Computed values

Within r²SCAN, trigonal Mg₂SrP₂O₈ (P3̄) is found to have a mean electron effective mass of 0.51 m_e.

Within PBEsol, CsNa2As (Fm-3m) (remark: doubtful) is found to have a mean electronic relative permittivity of 9.846 and a long-wavelength refractive index (mean over directions) of 3.138.

monoclinic CdZnSSe (Cm) ((001) biaxial strain, ε = -0.5%) was studied in GLLB-SC, where its theoretical band gap equals 2.11 eV. Experiment gives Cd0.5Zn0.5S0.5Se0.5 (wurtzite, P63mc) a band gap of 2.43 eV (film, 300 K, optical transmission).

Within PBEsol, tetragonal BiAg₃S₄ (I4̄2m) (remark: without LO-TO splitting) is found to have a highest zone-center phonon frequency of 261 cm-1.

rhombohedral TaAgO₃ (R3̄) was studied in HSE06+BSE, where its binding energy of the lowest direct exciton equals 0.578 eV, its energy of the lowest bright exciton equals 3.409 eV and its refractive index at 589 nm with excitons equals 2.234.

orthorhombic SiTe₂ (Ibam) ((001) biaxial strain, ε = +0.75%) was studied in HSE06+D3(BJ), where its theoretical smallest direct gap equals 0.684 eV, its energy relative to the unstrained cell equals 0.403 meV/atom and its mean in-plane stress, positive in tension equals 0.248 GPa.

Within PBEsol, TiPtCuAl (F-43m) (on the lattice of TiNiCuAl) is found to have a density of states within about 0.2 eV of the Fermi level of 0.338 states/eV per atom, a mean Fermi velocity of 2.480 10⁵ m/s, a Drude plasma energy (mean over directions) of 1.572 eV and a resistivity times mean free path, ρλ (mean over directions) of 41.26 10⁻¹⁶ Ω m².

tetragonal Ga₄As₂BiP (I4̄) ((110) biaxial strain, ε = -0.8%) was studied in HSE12s, where its theoretical band gap equals 0.81 eV.

monoclinic NbTaSc₂O₈ (C2) was studied in PBEsol, where its shear modulus (Hill average) equals 62.10 GPa, its Young's modulus (Hill average) equals 165.8 GPa, its highest zone-centre vibration of the computed cell equals 801.2 cm⁻¹, its energy of mixing from ScTaO4 and ScNbO4 in the C2/c structure equals 0.142 meV/atom, its Poisson's ratio (Hill average) equals 0.335 and its longitudinal speed of sound in a polycrystal equals 6.310 km/s.

hexagonal Cu₂Hf (P6/mmm) was studied in PET-OMat-S (machine-learned potential), where its volume equals 15.1 Å³/atom.

Within rev-vdW-DF2, monoclinic Pb₃CdSe₂STe (Cm) is found to have a volume of 32.4 Å³/atom.

Within HISS, orthorhombic FeLaO₃ (Imma) (remark: doubtful) is found to have a theoretical band gap of 2.74 eV.

rhombohedral Al₃In₂As₃P₂ (R3m) (under an applied pressure of 4.5 GPa) was studied in PET-OMAD-S (machine-learned potential), where its volume equals 22.5 Å³/atom.

cubic Pt₃Nb (Pm3̄m) ((001) biaxial strain, ε = +1%) was studied in r2SCAN+SOC, where its volume equals 15.8 Å³/atom. As measured, unstrained Pt3Nb (P21/m) has a volume of 15.35 Å³/atom (diffraction).

Within AM05, CaLaRuCu (Amm2) is found to have a formation energy of -0.03 eV/atom.

Within HSE06, tetragonal BiZrSc (I4/mmm) (remark: without LO-TO splitting) is found to have a highest zone-center phonon frequency of 232 cm-1.